Computed values

formula & symmetry & system & functional & remark & result & experiment \\
\hline
SnSbSe₃ & P3̄m1 & - & DFT (r2SCAN) & - & cell volume per atom 28 Å^3/atom & - \\
Mn₃Cu₂As₃ & I4/mmm & - & DFT (r2SCAN) & - & maximum atomic magnetic moment μ_max 4.14 Bohr magnetons; net magnetization 0.40 T; spin polarization ratio at the Fermi energy (absolute value) 23 %; energy of the lowest non-ferromagnetic order relative to the ferromagnetic state -92 meV per magnetic atom & - \\
WB₄ & P6₃/mmc & temperature: 600, bands: hse06, doping: 20 & Boltzmann transport at a constant relaxation time (r2SCAN's bands fitted to HSE06's, with spin-orbit coupling) & - & Seebeck coefficient at 600 K and an electron concentration of 10²⁰ cm⁻³ in the constant relaxation time approximation -11 μV/K; transport effective mass of electrons for n = 10²⁰ cm⁻³ at 600 K 0.16 mₑ; complexity factor (n-type, 10²⁰ carriers/cm³, 600 K) 14.7; Seebeck coefficient at 600 K and a hole concentration of 10²⁰ cm⁻³ in the constant relaxation time approximation -5 μV/K; hole conductivity effective mass m*c (p = 10²⁰ cm⁻³, T = 600 K) 0.22 mₑ; Nv*K* for holes (p = 10²⁰ cm⁻³, T = 600 K) 12.5 & - \\
Be3SeS2 & Cmc21 & temperature: 300 & hybrid DFT (HSE06) & - & lattice thermal conductivity along the c axis at 300 K (BTE, HSE06) 57.71 W/m·K & - \\
Ba₆CoSc₂Ta₃O₁₈ (101̄1) & R3̄m & non-spin-polarized & r2SCAN+rVV10 & - & surface formation energy 1.5 J m⁻² & - \\
CsCuTe₂SeS & P2₁2₁2₁ & - & DFT (r2SCAN) & - & total magnetic moment per atom 0.0 μ_B/atom & - \\
Ni₂Pd₅ & I4/mmm & - & DFT (r2SCAN) & - & density 11.21 g/cm3; energy above the convex hull of competing phases 27 meV atom⁻¹; crystal binding energy relative to isolated atoms 4.25 eV per atom; density of states at the Fermi energy 1.09 per eV per atom & - \\
Be₂ZnPo₃ & Fdd2 & temperature: 300 & DFT (r2SCAN) & - & lattice thermal conductivity along the most conductive direction at 300 K (BTE, r2SCAN) 12.30 W/m·K; direction-averaged phonon thermal conductivity of the isotopically pure crystal at 300 K from the Boltzmann transport equation with r2SCAN 11.12 W/m·K; 4-phonon to total scattering rate ratio for heat-carrying modes (phonon BTE, r2SCAN, 300 K) 10.7 %; phonon MFP at 50% of cumulative κL at 300 K from the Boltzmann transport equation with r2SCAN 236.9 nm; aa component of the lattice thermal conductivity tensor at 300 K (BTE with r2SCAN force constants) 12.30 W/m·K; κ_lat,b (300 K, BTE, r2SCAN) 9.52 W/m·K & - \\
Mg₆Pd₃Sn & Cmmm & - & DFT (r2SCAN) & - & unscreened plasma frequency ωp from the r²SCAN functional 4.79 eV; line resistivity at 8 nm linewidth and 300 K (square cross-section, r2SCAN) 24.1 μΩ·cm; ρph(77 K) from Ziman's formula with r2SCAN 2.33 μΩ·cm; Drude relaxation time at 300 K (r2SCAN) 16.6 fs; temperature coefficient of the phonon-limited resistivity at 300 K in r2SCAN 0.357 % per K; resistivity ratio of the least conductive to the most conductive direction at the r2SCAN level 1.84 & - \\
Zr₂Mo₃Ge₄ & P2₁/c & - & DFT (r2SCAN) & - & shear modulus 84 GPa; elastic modulus 218 GPa & - \\
FeAlN₂ (001) & Pna2₁ & - & DFT (r2SCAN) & may be polar & surface formation energy 2.1 J m⁻² & - \\
Ca₂(O₂)F₂ & C2/m & - & r2SCAN+rVV10 & - & B0 98 GPa & - \\
BaAgP₃ (101̄1) & R3̄m & - & DFT (LDA) & - & vacuum work function 4.3 eV & - \\
CuVF6 & P-1 & - & DFT (r2SCAN) & without scattering by spins & aa component of the lattice thermal conductivity tensor at 300 K (BTE with r2SCAN force constants) 4.13 W/m·K; κ_lat,b (300 K, BTE, r2SCAN) 3.16 W/m·K; c-axis phonon thermal conductivity κph at T = 300 K (Boltzmann transport equation, r²SCAN meta-GGA) 6.07 W/m·K; direction-averaged phonon thermal conductivity of the isotopically pure crystal at 300 K from the Boltzmann transport equation with r2SCAN 4.09 W/m·K; lattice thermal conductivity along the most conductive direction at 300 K (BTE, r2SCAN) 6.08 W/m·K & - \\
TiP2O7 & Pc & - & r2SCAN+rVV10 & - & B0 60 GPa & TiP2O7 (Pa-3): bulk modulus = 42 GPa (high-pressure synchrotron X-ray powder diffraction) \\
SmNiBN & P4/nmm & - & DFT (r2SCAN) & - & density 8.12 g/cm3; energy above the convex hull of competing phases -22 meV atom⁻¹; density of states at the Fermi energy 0.38 per eV per atom & - \\